* shandite-type Rh3Pb2S2: DFT-r2SCAN lattice parameter along the a axis 5.755 Å, unit-cell parameter c 13.96 Å; vs measured: a = 5.73 Å (rhodplumsite)
* hexagonal ZrCo6Ge6 [P6/mmm, No. 191]: DFT-PBE lattice parameter along the a axis 5.067 Å, unit-cell parameter c 7.769 Å, mass per unit volume 8.465 g/cm^3, mean nearest-neighbor separation 2.455 Å, min. internuclear distance 2.430 Å; vs measured: a = 5.061, c = 7.808 Å (diffraction), density 8.45 g/cm³
* orthorhombic ordered WGe0.5Si1.5 [Amm2, No. 38]: DFT-PBEsol lattice parameter along the a axis 4.569 Å, unit-cell parameter b 4.569 Å, unit-cell parameter c 7.910 Å, mass per unit volume 10.55 g/cm^3, mean nearest-neighbor separation 2.609 Å, min. internuclear distance 2.588 Å
* ReSSe, free-standing 2D crystal: DFT-PBEsol lattice parameter along the a axis 3.075 Å, mean nearest-neighbor separation 2.430 Å, thickness d from the bottommost to the topmost atom 3.425 Å, mean separation ⟨d⟩ between rhenium and its 6 closest neighbors 2.470 Å
* rhombohedral LaYAl2O6 [R32, No. 155], Cd_Al center, 1 in 8: DFT-PBEsol lattice parameter along the a axis 5.367 Å, unit-cell parameter c 13.11 Å, average distance from the dopant site to its 6 nearest neighbors 2.144 Å, change in cell volume per atom 4.207 %
* orthorhombic ordered Si0.125Ge0.875 [Amm2, No. 38]: DFT-PBE lattice parameter along the a axis 4.061 Å, unit-cell parameter b 8.102 Å, unit-cell parameter c 11.43 Å
* hexagonal tungsten disilicide [P6_222, No. 180]: DFT-PBE lattice parameter along the a axis 4.615 Å, unit-cell parameter c 6.646 Å, mass per unit volume 9.754 g/cm^3, mean nearest-neighbor separation 2.579 Å, min. internuclear distance 2.573 Å; vs measured: a = 4.614, c = 6.414 Å (hexagonal), density 10.12 g/cm³ (CrSi2 type (C40), X-ray density)
* orthorhombic ordered Cd0.25Zn0.75Se0.5Te0.5 [Cmm2, No. 35]: DFT-PBE lattice parameter along the a axis 8.577 Å, unit-cell parameter b 8.617 Å, unit-cell parameter c 6.058 Å, mass per unit volume 5.353 g/cm^3, mean nearest-neighbor separation 2.580 Å, mean separation ⟨d⟩ between selenium and its 4 closest neighbors 2.571 Å
* rhombohedral BiSbSeTe2 [R3m, No. 160]: PBE+D3(BJ) lattice parameter along the a axis 4.244 Å, unit-cell parameter c 29.51 Å, mass per unit volume 7.197 g/cm^3, mean nearest-neighbor separation 3.018 Å, average spacing between adjacent layers 9.836 Å
* monoclinic TiSn3S6Se2 [Cm, No. 8]: DFT-PBE lattice parameter along the a axis 12.64 Å, unit-cell parameter b 7.635 Å, unit-cell parameter c 7.315 Å
* ordered W0.5Mo0.5S2, free-standing 2D crystal: DFT-PBE lattice parameter along the a axis 3.185 Å, unit-cell parameter b 5.518 Å, mean nearest-neighbor separation 2.414 Å, thickness d from the bottommost to the topmost atom 3.135 Å, mean separation ⟨d⟩ between sulfur and its 3 closest neighbors 2.416 Å
* trigonal NiAgIn [P3m1, No. 156]: DFT-r2SCAN lattice parameter along the a axis 4.460 Å, unit-cell parameter c 5.579 Å, mass per unit volume 9.724 g/cm^3, mean nearest-neighbor separation 2.688 Å, min. internuclear distance 2.665 Å
* Mo2Se2TeS, Ta substituting for Mo (next to 2 Mo, 2 S, 3 Se and 1 Te) in a sheet, 1 in 12: DFT-PBE lattice parameter along the a axis 6.578 Å, unit-cell parameter b 6.858 Å, thickness d from the bottommost to the topmost atom 3.817 Å, average distance from the dopant site to its 8 nearest neighbors 2.685 Å, ΔA_atom/A_atom -0.022 %
* orthorhombic Al2SiO5 [Cmcm, No. 63]: DFT-PBEsol lattice parameter along the a axis 3.550 Å, unit-cell parameter b 9.214 Å, unit-cell parameter c 9.099 Å
* TiH2, (111) film, about 8 Å thick: DFT-PBE lattice parameter along the a axis 3.125 Å, thickness d from the bottommost to the topmost atom 6.870 Å
* rock-salt tantalum carbide [Fm-3m, No. 225]: DFT-PBEsol lattice parameter along the a axis 4.444 Å; vs measured: a = 4.456 Å